- RhPd$_{2}$Sn$_{4}$ [R$\bar{3}$m], spin-orbit: if heavy: the bands' velocities (r2SCAN, with PBEsol's spin-orbit correction) plasma energy in r2SCAN, with any correction for spin-orbit coupling 6.15 eV
- π-Cr$_{3}$Ni$_{2}$N: r²SCAN net magnetic moment 0.00 μB/atom
- Zr2CuSb3 [P-4m2]: r²SCAN volume 22.2 Å³/atom; vs lab value: volume 22.51 Å³/atom (diffraction)
- NaSr$_{2}$Ta$_{3}$O$_{9}$ [P$\bar{3}$c1]: r²SCAN shear modulus 86 GPa, Young's modulus 221 GPa
- CaBe$_{3}$O$_{4}$(20$\bar{2}$3) surface [P$\bar{6}$2c]: r²SCAN surface energy 1.12 J/m2
- MgSnSb$_{2}$ [I$\bar{4}$2d]: r2SCAN+rVV10 volume 34.3 Å³/atom
- ordered Cs$_{2}$Si$_{2}$Te$_{1.5}$Se$_{3.5}$ [Cc]: r2SCAN+rVV10 bulk modulus 12 GPa
- CoRu$_{2}$B [Pnma]: r²SCAN net magnetic moment 0.00 μB/atom
- Ag3Au3In [R3], (10-11) surface: r²SCAN surface energy 0.94 J/m2
- Fe$_{4}$Ni$_{3}$ [P$\bar{1}$]: r²SCAN largest atomic moment 2.93 μB, magnetisation 1.98 T, size of the spin polarisation at Fermi level 60 %, lead of parallel spins over the best other order 53 meV per magnetic atom
- KLaCd$_{2}$Te$_{2}$S$_{2}$ [P$\bar{3}$m1]: r2SCAN+rVV10 density 4.68 g/cm³, energy above competing phases 37 meV/atom, cohesive energy 3.70 eV/atom
- CaGeSe2 [Pm], (010) surface: r2SCAN+rVV10 surface energy 0.61 J/m2
- disilicon dinitride oxide [Aea2]: r²SCAN bulk modulus 178 GPa
- TiNbCd$_{2}$ [P4mm]: r²SCAN formation energy 0.00 eV/atom
- G-neodymium disilicate: r²SCAN volume 13.8 Å³/atom; vs lab value: Nd2Si2O7 (P212121): volume 13.84 Å³/atom (diffraction)
- K2MgSn [P63/mmc]: HSE06+D3 volume 33.3 Å³/atom